Computed values

We ran PET-MAD-S 1.6 (machine-learned potential) on Zn2AsBr (P3m1) and found that its bulk elastic modulus is 30 GPa. When La4Y2O9 (C2/m) (-2.25% biaxial strain in the (100) plane) is calculated with RPBE, the m_h* (harmonic average over directions) is 1.532 mₑ. We ran PBE+D3(BJ) on LiPSe2 (Cc) and found that its heat of formation is -0.5 eV atom⁻¹. When Ni4AgCuSn2 (P4/mmm) is calculated with PBEsol, the single-crystal elastic constant C33 is 170.3 GPa, the single-crystal elastic constant C44 is 95.97 GPa, the Poisson's ratio (Voigt–Reuss–Hill average) is 0.391, the longitudinal wave velocity of the polycrystalline aggregate is 4.664 km/s, the transverse elastic wave velocity in the polycrystal is 1.973 km/s and the Debye temperature from elastic constants is 279.1 K. When Ta2N2PCl (Pc) (+1% biaxial strain in the (010) plane) is calculated with PBE, the unit cell dimension a is 6.071 Å, the b-axis lattice constant is 5.304 Å, the unit-cell edge length c is 5.619 Å, the crystallographic density D_x is 8.568 g/cm3, the mean nearest-neighbour (NN) spacing is 2.227 Å and the smallest first-neighbour distance of phosphorus is 2.535 Å. When Zr2SSe2Te (P3m1) (on the lattice of Mo2SSe2Te) is calculated with HSEsol, the calculated band gap is 0.0 eV. When SnSi3Ge4 (P-43m) (-2.25% biaxial strain in the (111) plane) is calculated with GW (G₀W₀@PBE), the calculated band gap is 0.4 eV. We ran PBEsol on In2GaAlN4 (P3m1) (+1% biaxial strain in the (0001) plane) and found that its atomic volume is 13 Å^3/atom. When Cs2Ag2Br3Cl3 (Fmm2) is calculated with PBEsol (remark: doubtful), the mean nearest-neighbour (NN) spacing is 2.716 Å and the mean distance between the Ag site and its first-shell neighbors is 2.492 Å. When rock-salt scandium arsenide is calculated with MACE-MPA-0 (machine-learned potential), the heat of formation is -1.4 eV atom⁻¹. Experiment gives it a formation enthalpy of -65.2 kcal/mol (NaCl structure). We ran PBEsol on SnSi5 (Imm2) (at 0.5 GPa) and found that its calculated direct gap E_g,dir is 0.476 eV. When wurtzite boron phosphide (P6_3mc) is calculated with SCAN, the CBM effective mass is 0.34 mₑ. When BP (zincblende, F-43m) is measured, the electron mass is 0.67 m_e (300 K). When Hf3Ge3N8 (R3) is calculated with PET-OMat-S (machine-learned potential), the lowest zone-centre optic mode frequency (negative when imaginary) is 71.03 cm^-1. We ran MACE-MPA-0 (machine-learned potential) on rhombohedral antimony (R-3m) (at 8 GPa) (remark: doubtful) and found that its atomic volume is 27 Å^3/atom. In the lab, Sb (R-3m) at ambient pressure shows a volume of 30.14 Å³/atom (diffraction). When HfZr3O8 (R-3m) is calculated with PW91, the CBM effective mass is 0.85 mₑ. When Fe5Ni3 (C222) (+2% biaxial strain in the (001) plane) is calculated with PBEsol, the d_max from Ni to its first coordination shell is 2.538 Å and the ε_zz (z normal to the (001) plane) is -1.357 %. When CuInSn2P4 (I-4) is calculated with PBE+rVV10L, the calculated band gap is 0.2 eV. We ran PBE on a sheet of MoWTe4 (-1.5% biaxial strain in its plane) and found that its CBM depth below vacuum is 3.5 eV. We ran PBEsol on NaScTe2 (I4/mcm) and found that its calculated band gap is 0.7 eV. As measured, NaScTe2 (R-3m) has a band gap of 1.2 eV (powder, optical absorption). We ran r2SCAN on AuAlPCl (R3m) and found that its density of electronic states g(E) within roughly 0.2 eV on either side of the Fermi level is 0.216 states/eV per atom and its Fermi velocity averaged over the Fermi surface is 4.387 10⁵ m/s. We ran PBEsol on La2Ni4Zn3Ge3 (P6/mmm) (-2.4% biaxial strain in the (0001) plane) and found that its density of electronic states g(E) within roughly 0.4 eV on either side of the Fermi level is 0.501 states/eV per atom, its strain energy is 11.71 meV per atom and its average in-plane stress (tensile positive) is -5.096 GPa. We ran PBEsol on MnFePtNi9 (P4mm) (-1.6% biaxial strain in the (110) plane) and found that its ε_zz (z normal to the (110) plane) is 1.194 %. When WRu2Al (P4/mmm) is calculated with r2SCAN, the density of electronic states g(E) within roughly 0.2 eV on either side of the Fermi level is 0.541 states/eV per atom and the Fermi velocity averaged over the Fermi surface is 5.087 10⁵ m/s. We ran rSCAN on NbW3S8 (P-6m2) and found that its density of electronic states g(E) within roughly 0.4 eV on either side of the Fermi level is 0.182 states/eV per atom. When wurtzite MgO (P63mc) (on the lattice of ZnO) is calculated with PET-MAD-S 1.6 (machine-learned potential), the polycrystalline shear modulus in the Voigt-Reuss-Hill approximation is 51.84 GPa, the Hill-averaged Young's modulus is 136.5 GPa, the single-crystal elastic constant C11 is 203.7 GPa, the single-crystal elastic constant C12 is 101.3 GPa, the single-crystal elastic constant C13 is 83.16 GPa and the single-crystal elastic constant C33 is 179.6 GPa. Measurements on unstrained MgO (Fm-3m) find a Young's modulus of 305 GPa (polycrystal, fully dense). Measurements on unstrained MgO (periclase, Fm-3m) find a shear modulus of 130.3 GPa (298 K). We ran r2SCAN on NaCl-type strontium sulphide and found that its atomic volume is 28 Å^3/atom. As measured, it has a volume of 27.26 Å³/atom (diffraction). We ran optB88-vdW on rock-salt potassium chloride (Fm-3m) (at 8 GPa) and found that its atomic volume is 25 Å^3/atom. As measured, KCl (Fm-3m) at ambient pressure has a volume of 31.08 Å³/atom (298 K, diffraction). We ran SevenNet-l3i5 (machine-learned potential) on Cs2RbCl3 (I4/mmm) and found that its polycrystalline shear modulus in the Voigt-Reuss-Hill approximation is 3.62 GPa, its Hill-averaged Young's modulus is 9.58 GPa, its single-crystal elastic constant C11 is 14.04 GPa, its single-crystal elastic constant C12 is 11.76 GPa, its single-crystal elastic constant C13 is 1.41 GPa and its single-crystal elastic constant C33 is 24.31 GPa. When BaAl2NbO6 (R32) is calculated with MACE-MPA-0 (machine-learned potential), the heat of formation is -2.6 eV atom⁻¹. We ran PBE on InAg7O4 (C2/m) (at 20 GPa) and found that its atomic volume is 15 Å^3/atom. When Ga2Al2SnO8 (C2/m) (-1% biaxial strain in the (001) plane) is calculated with PBEsol (remark: doubtful), the m_h* (harmonic average over directions) is 2.696 mₑ. We ran r2SCAN on Mn2CrVO6 (P2_1/m) and found that its total magnetic moment per atom is 0.7 Bohr magnetons per atom.